Compound; Space group; System; Method; Calculated smallest direct gap [eV]; experimental value
gallium telluride; -; freestanding sheet; DFT (PBEsol); 1.986; -
ordered Sn0.5Ge1.5SiN4; Pm; -; HSE06 hybrid DFT; 3.476; -
ordered Sc0.5In0.5N; R-3m; -; HSE06+SOC; 3.774; -
silver thioarsenite; R3c; -; DFT (PBE); 1.427; smallest direct gap = 2.17 eV (optical absorption)
HfSSe; P3m1; -; GW (G₀W₀@PBE); 2.442; -
Pb2AlNbO6; P4/mmm; +2% (001) biaxial strain; mBJ; 1.263; -
ZrSi2O6; C2; -; r2SCANh; 6.921; -
SnHgS2; R3m; in the unit cell of PbHgS2; r2SCAN+rVV10; 1.083; -
SnSSe; P3m1; -; DFT-LDA; 0.634; -
Pb2SnI6; P3m1; -; PBE0@PBE; 3.262; -
ordered Ga0.6Al0.4As0.6Sb0.4; I-4m2; pressure: 1.5 GPa; DFT (PBE); 0.287; -
magnesium orthostannate; P-3m1; -; PBE0; 4.395; -
lanthanum yttrium oxide; P3m1; +3% (0001) biaxial strain; DFT (PBEsol); 4.138; -
Ge2SiN4; Pm; under biaxial strain of +3% in the (001) plane, other dimensions fixed; HSE06@PBE; 3.749; -
ordered In0.125Ga0.875Te0.375Se0.625; P3m1; -; PBE0@PBE; 1.450; -
NaBiO3; R3c; on the lattice of NaNbO3; DFT (PBE); 0.878; -
lead selenite; -; freestanding sheet; HSE06@PBE; 2.476; -
Ba3ZrTi2O9; P4mm; pressure: 10 GPa; rev-vdW-DF2; 2.010; -
SiS2-type beryllium chloride; -; -; HSE06@PBE; 8.047; -
ordered Sc0.25Ga0.25Al0.5N; P4mm; -1% uniaxial strain parallel to [100]; HSE06 hybrid DFT; 1.876; -
tantalum pentoxide; Pbam; -; DFT-LDA; 2.716; Ta2O5 (Amm2): band gap = 4.0 eV (powder, diffuse reflectance)
Ba4P2FCl; C2/m; +0.5% (010) biaxial strain; HSE06@PBE; 1.803; -
GaTaAs2Br2; Pm; -; HSE06 hybrid DFT; 1.171; -
In3P2As; Cm; -3% (001) biaxial strain; AM05; 0.235; -
rhombohedral barium titanate; -; -1.5% uniaxial strain parallel to [0001]; GW (G₀W₀@PBE); 3.874; unstrained BaTiO3 (tetragonal, P4mm): smallest direct gap = 3.05 eV (single crystal, 298 K, from k^2 extrapolation, optical absorption edge)
m-hafnium oxide; -; -; HSE06 hybrid DFT; 5.655; smallest direct gap = 5.61 eV (monoclinic, powder, 300 K, diffuse reflectance)
KLaSn2O6; P4/mmm; at 5 GPa; PBE0@PBE; 4.859; -
zincblende Si0.5Sn0.5; -; -; PBEsol0; 1.917; -
BaBeSe2; P3m1; -; DFT-LDA; 1.440; -
Sr3ZrHf2O9; P4/mmm; +3% (001) biaxial strain; DFT (PBEsol); 3.466; -
strontium hydride; Pnma; in the unit cell of BaH2; HSE06@PBE; 4.798; -
MgZnO2; P3m1; +3.6% uniaxial strain along [0001]; r2SCAN meta-GGA; 2.144; MgZnO2 (alloy, P63mc): band gap = 4.5 eV (film)